DFT (PBEsol) gives Cd2Zn3Se5 [I-4m2] an atomic volume of 24.5 A^3/atom.

B1WC gives chalcopyrite AgAlS2 a calculated smallest direct gap of 3.065 eV and a ΔE relative to Ama2 of -104.7 meV per atom. As measured, AgAlS2 (I-42d) has a band gap of 3.13 eV (single crystal, room-temperature gap).

DFT (PBEsol) gives CsCrTe2 [R3m] (+0.5% biaxial strain in the (0001) plane) a magnetic moment of 0.75 Bohr magnetons per atom.

DFT (PBEsol) gives MgHg5S6 [R32] (remark: doubtful: it relaxed to a cell whose proportions differ from the given one's by over 8%) a C44 of 16.47 GPa, a ν_H of 0.381, a longitudinal acoustic velocity (polycrystalline average) of 3.646 km/s, a transverse sound velocity v_t of the polycrystalline aggregate of 1.597 km/s and a Debye temperature (elastic) of 187.4 K.

DFT (PBEsol) gives Fe2Ni [P-3m1] a density of electronic states g(E) within roughly 0.2 eV on either side of the Fermi level of 1.307 states/eV per atom, a spin polarization around the Fermi energy of -75.66 % and a max. atomic spin moment m_s of 2.665 μB.

BLYP+U predicts that a sheet of PuBr3 has a magnetic moment of 1.25 Bohr magnetons per atom.

rMS-RPBEl predicts that La3TeO3 [R-3] (remark: doubtful: it includes the strain energy of another functional's geometry) has a formation energy from the elements of -2.82 eV atom⁻¹.

r2SCAN+rVV10 gives NaBa4Ta3O12 [Im-3m] (+1.5% shear strain between [110] and [001]) (remark: doubtful) an orientationally averaged effective hole mass (harmonic average) of 1.105 mₑ.

DD-r2SCANH gives YLuAl2O6 [P-3m1] (+2% uniaxial strain along [1-100], other dimensions held) a calculated E_g of 6.39 eV.

MS-PBEl gives SrCd3Al2 [P6/mmm] a density of electronic states g(E) within roughly 0.2 eV on either side of the Fermi level of 0.344 states/eV per atom.

HSE06+D3 predicts that C6H16O14 [P-1] (at 0.5 GPa) has a calculated E_g of 6.90 eV.

r2SCAN-L gives Zr3AlN [Cmcm] (+3% uniaxial strain along [010]) a density of electronic states g(E) within roughly 0.2 eV on either side of the Fermi level of 0.604 states/eV per atom.